Simulation summary

We ran DFT-PBEsol on AgTi4 [I4/mmm, tetragonal] (under +3% shear between [100] and [001]) and found that its computed band gap is 0.00 eV. When 2H-tungsten diselenide (+1% axial strain along [11-20] at fixed cross-section) is calculated with rev-vdW-DF2, the computed band gap is 0.96 eV. When unstrained WSe2 (2H, P63/mmc) is measured, the band gap is 1.2 eV (bulk, indirect). We ran DFT-HSE06 on MoPdZr2 [P4/mmm, tetragonal] (in the unit cell of Ta2MoPd) and found that its computed band gap is 0.00 eV. We ran DD-PBE0 on CdPb2Se4Sn [R3m, rhombohedral] and found that its computed band gap is 0.48 eV. We ran HISS on AlMgNiRu [F-43m, cubic] and found that its computed band gap is 0.00 eV. We ran DFT-HSE06 on chalcopyrite cadmium silicon arsenide [I-42d, tetragonal] (-1% isotropic strain within the (100) plane) and found that its computed band gap is 1.48 eV. Experiment gives unstrained CdSiAs2 (I-42d) a band gap of 1.6 eV. We ran r²SCAN+SOC on Ca4ClHN2 [R-3m, rhombohedral] and found that its computed band gap is 2.58 eV. We ran DFT-r2SCAN on Li6S2Se [I4/mmm, tetragonal] (-0.75% isotropic strain within the (001) plane) and found that its computed band gap is 3.62 eV.